Within GGA-PBEsol, rhombohedral Pt₄Bi₇Sb (platinum bismuth antimonide) [R3] (+0.8% isotropic strain within the (0001) plane) is found to have a volume of 25.1 Å³/atom. Within PET-MAD-S 1.6 (machine-learned potential), cubic C [Fd3̄m] is found to have a volume of 5.6 Å³/atom. In experiments on it, the volume is 5.67 Å³/atom (diffraction). Within EAM (force field), B2 CoFe [Pm-3m] is found to have a volume of 11.4 Å³/atom. In the lab, it shows a volume of 11.66 Å³/atom (diffraction). Within PET-MAD-S 1.6 (machine-learned potential), tetragonal Cs₂SiCl₂F₄ [I4/mmm] is found to have a volume of 22.8 Å³/atom. monoclinic AgCu₇O₄ (silver copper oxide) [P2/m] was studied in WC, where its volume equals 13.0 Å³/atom. CuPt-ordered InP₀.₅As₀.₅ was studied in PET-MAD-S 1.6+D3(BJ) (machine-learned potential), where its volume equals 26.6 Å³/atom. Within GGA-PBEsol, CaCu5-type ThIr₅ is found to have a volume of 17.3 Å³/atom. In the lab, ThIr5 (P6/mmm) shows a volume of 17.48 Å³/atom (diffraction). beta-Si₃N₄ [P6₃/m] was studied in r²SCAN, where its volume equals 10.4 Å³/atom. As measured, it has a volume of 10.39 Å³/atom (150 K, diffraction). orthorhombic Ti₃Nb₂N₅ (titanium niobium nitride) [Immm] (+1% isotropic strain within the (001) plane) was studied in PET-MAD-S 1.6 (machine-learned potential), where its volume equals 10.1 Å³/atom. orthorhombic GaAlNP [Pmm2] (-1.5% [100] uniaxial strain) was studied in GGA-PBEsol, where its volume equals 15.0 Å³/atom. tetragonal TaVCN [P4/mmm] was studied in r²SCAN, where its volume equals 10.0 Å³/atom. orthorhombic AuAg intermetallic [Pmmn] was studied in GGA-PBEsol, where its volume equals 16.8 Å³/atom. cubic ScB₁₂ was studied in GGA-PBEsol, where its volume equals 7.7 Å³/atom. In the lab, it shows a volume of 7.80 Å³/atom (diffraction). β-InSe was studied in PBEsol+D3, where its volume equals 28.1 Å³/atom. baddeleyite-type TiO₂ [P2₁/c] was studied in GGA-PBE, where its volume equals 10.0 Å³/atom. In the lab, it shows a volume of 8.68 Å³/atom (diffraction). Within GGA-PBEsol, vacancy-ordered double perovskite Cs₂TeCl₆ [Fm3̄m] (-1% isotropic strain within the (001) plane) is found to have a volume of 31.2 Å³/atom. When unstrained Cs2TeCl6 (Fm-3m) is measured, the volume is 31.65 Å³/atom (diffraction).